Simulation summary

formula; symmetry; system; method; remark; result; measured
ordered AlAs0.75P0.25; No. 215; -; MACE-MPA-0 (machine-learned potential); -; volume per atom 23 Å³ per atom; -
Ti3Bi; P63/mmc; -1% biaxial strain in the (0001) plane; PET-OMAD-S (machine-learned potential); -; volume per atom 18 Å³ per atom; -
As5 Co6 Ho2; No. 139; -; DFT (PBE); -; volume per atom 15 Å³ per atom; -
hexagonal cadmium sulfide; -; uniaxially strained by -2% along [11-20]; DFT (PBEsol); doubtful; static dielectric constant κ 10; unstrained CdS (wurtzite, P63mc): static permittivity = 10 (300 K)
orthorhombic CaCl2; Pnnm; +2% biaxial strain in the (100) plane, other dimensions held; DFT (PBEsol); -; static dielectric constant κ 7; unstrained CaCl2 (deformed rutile, Pnnm): static permittivity = 10.5
Cd1 Pb1 Te2; No. 140; under an applied pressure of 1.5 GPa; SevenNet-0 (machine-learned potential); -; volume per atom 30 Å³ per atom; -
t-hafnium oxide; -; under an applied pressure of 10 GPa; DFT (PBE); -; volume per atom 11 Å³ per atom; HfO2 (P21/c) at ambient pressure: volume = 11.53 Å³/atom (diffraction)
Co1 Ni4 Si10; No. 166; -2.4% isotropic strain within the (0001) plane; DFT-LDA; -; theoretical bandgap 0.0 eV; -
alpha-cesium lead bromide; -; -; DFT (PBE); -; directionally averaged hole effective mass (harmonic mean) 0.180 mₑ; CsPbBr3 (Pnma): hole mass = 0.26 m_e (angle-resolved photoelectron spectroscopy)
Co1 Sb6 Se2; No. 189; -; PET-OMat-S (machine-learned potential); -; volume per atom 25 Å³ per atom; -
scheelite-type yttrium orthovanadate; No. 88; -; DFT (PBEsol); -; theoretical bandgap 2.7 eV; YVO4 (I41/amd): optical gap = 3.7 eV (powder, 295 K, inflection point of the photoluminescence excitation edge)
aluminum antimonide; No. 216; -; MACE-MPA-0+D3(BJ) (machine-learned potential); -; volume per atom 29 Å³ per atom; volume = 28.86 Å³/atom (diffraction)
Fe1 O2 Zn1; No. 187; -; MACE-MPA-0 (machine-learned potential); not the ground state; "second-order elastic constant C44 43.81 GPa; Poisson's ratio (Voigt–Reuss–Hill average) 0.366; aggregate compressional wave velocity VP 5.737 km/s; transverse acoustic velocity vT in polycrystalline form 2.634 km/s; elastic Debye temperature θD 383.4 K"; -
CrTiCN; P4/mmm; -; MACE-MPA-0 (machine-learned potential); -; volume per atom 9 Å³ per atom; -
ordered In0.5Ga0.5S; No. 156; -; DFT-LDA; doubtful: it includes the strain energy of another functional's geometry; enthalpy of formation -0.6 eV per atom; -
ordered GeS0.25Se0.75; No. 8; -; rev-vdW-DF2; doubtful: the k-points may have missed a band edge, or a crossing of bands; theoretical bandgap 1.0 eV; GeS0.25Se0.75 (alloy, Pnma): band gap = 1.27 eV (nanostructure, diffuse reflectance)
ordered Ge0.5Si0.5P; No. 156; -; DFT-LDA; doubtful; conduction-band effective mass 0.34 mₑ; -
Mo1 Nb1 S4; No. 8; -; DFT-LDA; -; theoretical bandgap 0.0 eV; -
Au1 O2 Rb1; No. 63; keeping the CsAuO2 lattice; DFT (PBEsol); -; "average nearest-neighbor distance ⟨dNN⟩ 2.223 angstrom; mean Rb-site bond distance (CN = 9) 3.252 angstrom"; -
Nb3VO8; C222; -; DFT (PBEsol); -; "lattice parameter along the a axis 5.595 angstrom; lattice parameter b 8.653 angstrom; cell parameter along the c axis 5.592 angstrom; calculated density 5.615 g/cm³; average nearest-neighbor distance ⟨dNN⟩ 1.965 angstrom"; -
ordered Ba0.5Sr0.5NbO3; No. 123; -; MACE-MPA-0 (machine-learned potential); -; lowest optical phonon frequency at Γ (imaginary shown as negative) 40.39 1/cm; -
I1 Pb2 Sb1; No. 156; -; DFT (PBE); -; volume per atom 42 Å³ per atom; -
Ba2MgIrO6; Fm-3m; -; DFT (PBE); not the ground state; magnetic moment per atom 0.3 μ_B/atom; -
Pt4GeSn; P-6m2; -; PET-MAD-S 1.6 (machine-learned potential); -; volume per atom 16 Å³ per atom; -